First-principles data

## Cu₂GaAlS₄ (I4̄)
the Wannier-Mott model (on r2SCAN's masses and permittivity) results
remark: by the Wannier-Mott model
calculated electron–hole binding energy counted in the optical gap E_opt: 0.06 eV

## Ni₅AsSe₂ (I4/mmm)
r2SCAN results
calculated E_gap: 0.00 eV

## SiS₂ (P2₁/c)
HSE06 results
calculated E_gap: 4.12 eV

## K₂SnS₂ (P2₁/c), (100) surface plane
r2SCAN results
remark: on (100), nearest to S and Sn
DFT-r2SCAN reaction barrier for H₂ dissociation starting from the free molecule and clean surface: 1.297 eV
ETS(H₂ dissociation, r²SCAN): 1.30 eV

## NbSi (Cmcm)
r2SCAN results
resistivity × mean free path (ρλ): 10.1 10⁻¹⁶ Ω m²
resistivity–mean free path product along the most favorable axis: 6.5 10⁻¹⁶ Ω m²
resistivity times electron mean free path along the axis where the product is largest: 14.1 10⁻¹⁶ Ω m²
majority-minus-minority spin polarisation of the current: 0.00 %

## Ba3SrO4 (Pm-3m)
G0W0 from r2SCAN results
calculated difference between the direct and fundamental G0W0 band gaps without excitonic effects: 0.00 eV

## Ba₃ZnB₅O₁₀(PO₄) (Pmn2₁)
r2SCAN results
formation enthalpy: -2.83 eV/atom

## NbCu (Cmcm)
r2SCAN+rVV10 results
elongation of the equilibrium morphology: 1.02
particle flatness (Wulff model): 1.08
fraction of the Wulff shape covered by the predominant {hkl} family: 24 %
area-averaged γ of the equilibrium crystal shape (ECS): 2.504 J m⁻²
formation energy of a 5 nm nanoparticle: 0.347 eV/atom
ECS sphericity: 0.97

## Y₃Ru (Pnma)
r2SCAN results
formation enthalpy: -0.29 eV/atom

## Sc6GeS3 (P21/m)
r2SCAN results
calculated E_gap: 0.00 eV

## CuAsTe (Pnma), (201) surface plane
r2SCAN results
surface energy γ: 0.43 J m⁻²

## Ti₁₁O₁₈ (P1)
r2SCAN+rVV10 results
ρ_calc: 4.46 g/cm3
E_compound − E_competing phases: 33 meV atom⁻¹
crystal binding energy relative to isolated atoms: 6.89 eV/atom
D(EF): 0.30 per eV per atom

## Ag₂Al₂TeS₃ (C2), (101) surface plane
r2SCAN results
surface energy γ: 0.49 J m⁻²

## InAlO₂ (R3̄m)
PBEsol results
K0: 159 GPa

## K₂UO₄ (I4/mmm), nonmagnetic calculation
r2SCAN+rVV10 results
formation enthalpy: -2.87 eV/atom
expt.: K2UO4 (I4/mmm): formation enthalpy = -451.39 kcal/mol (298 K, solution-reaction calorimetry)

## Tl₂HgSnSe₄ (I4̄2m)
HSE06 results
calculated minimum direct band gap: 1.13 eV
calculated band-gap energy (incl. SOC): 0.91 eV
expt.: band gap = 1.26 eV

## ZrNbC₂ (R3̄m), interstitial P atom
r2SCAN results
ΔM_tot of the cell on adding one P atom: 0.00 Bohr magnetons

## Li₄Sr₃Si₂N₆ (C2/m)
r2SCAN results
ρ_calc: 3.91 g/cm3
E_compound − E_competing phases: -17 meV atom⁻¹
crystal binding energy relative to isolated atoms: 4.39 eV/atom

## Ti₄SnO₁₀ (P1̄)
r2SCAN results
magnetization M: 0.00 μ_B/atom

## Sr2Au3As (Fmmm), interstitial H
r2SCAN results
remark: in a cell of 12 atoms
binding energy for single-H insertion: -0.26 eV
effective volume of one added hydrogen atom: 4.5 Å³

## Sr₂GaTaO₆ (I4/m)
HSE06 results
magnetization M: 0.00 μ_B/atom

## Sr₂Ir₃O₈ (C2/m), (100) surface plane
r2SCAN results
H₂O adsorption energy at a metal or metalloid cation site: -0.98 eV
NH₃ adsorption energy at a metal or metalloid cation site: -0.94 eV
cation-site adsorption energy of H₂O relative to that of NH₃: -0.04 eV

## YCuTe₂ (P2/m)
HSE06 with spin-orbit coupling where it matters, at 300 K results
HSE06 hole DOS mass: 0.31 m0

## Y₄PtS₂ (R3̄m)
r2SCAN+rVV10 results
K0: 75 GPa

## Hf₂CdN (P6₃/mmc)
r2SCAN results
formation enthalpy: -1.02 eV/atom

## TaO (Pm3̄m)
PBEsol results
area-averaged γ of the equilibrium crystal shape (ECS): 2.049 J m⁻²
fraction of the Wulff shape covered by the predominant {hkl} family: 51 %
particle flatness (Wulff model): 1
elongation of the equilibrium morphology: 1
ECS sphericity: 0.92
formation energy of a 5 nm nanoparticle: -1.864 eV/atom

## Tl2Cu2SnTe4 (Fmm2), (120) surface
r2SCAN+rVV10 results
surface energy γ: 0.39 J m⁻²

## Cu2NiO3 (Pmmn)
a learned potential, on slabs that it relaxed and DFT didn't results
⟨γ⟩_Wulff (MLIP-relaxed slabs, not DFT-relaxed): 1.20 J m⁻²
relative area of the predominant {hkl} family on the equilibrium crystal shape (ECS), from MLIP-optimized slabs without DFT reoptimization: 35 %
flatness of the Wulff construction from slabs optimized with a machine-learned interatomic potential and not with DFT: 1.463
equilibrium morphology elongation (slabs optimised with an ML potential, not with DFT): 1.05
ECS sphericity from MLFF-relaxed slabs without DFT relaxation: 0.88

## VMoSe₂S₂ (P6̄m2)
r2SCAN+rVV10 results
formation enthalpy: -0.89 eV/atom

## MnSnTeO₆ (P321)
r2SCAN+U results
ρ_calc: 6.10 g/cm3
E_compound − E_competing phases: -8 meV atom⁻¹

## ThGeTe4 (Cmc21)
r2SCAN+rVV10 results
volume: 33.7 Å^3/atom

## Sr₂PdAl₃ (Cm), neutral Pd vacancy defect
r2SCAN results
change in net spin moment caused by a single vacancy: 0.00 Bohr magnetons